Calculated properties

TiIr [Pm-3m] / DFT (r2SCAN) / average volume per atom 15.0 Å³ per atom [experimental value: TiIr (P4/mmm): volume = 14.74 Å³/atom (diffraction)]
rhombohedral Na<sub>2</sub>Ni<sub>2</sub>C<sub>6</sub>O<sub>15</sub> [R-3c, #167] / r²SCAN+U / average volume per atom 11.7 Å³ per atom
BaCu3Ni4(P2O7)4 [P2] / r²SCAN+U / average volume per atom 11.1 Å³ per atom
Ti3C2N [P-3m1] / DFT (r2SCAN) / average volume per atom 10.0 Å³ per atom